C5H12ClN (P21/c): theory against experiment

Volume: calculated: r²SCAN+rVV10 8.69 Å³/atom | measured: 9.64 Å³/atom (291 K, diffraction); 9.21 Å³/atom (173 K, diffraction)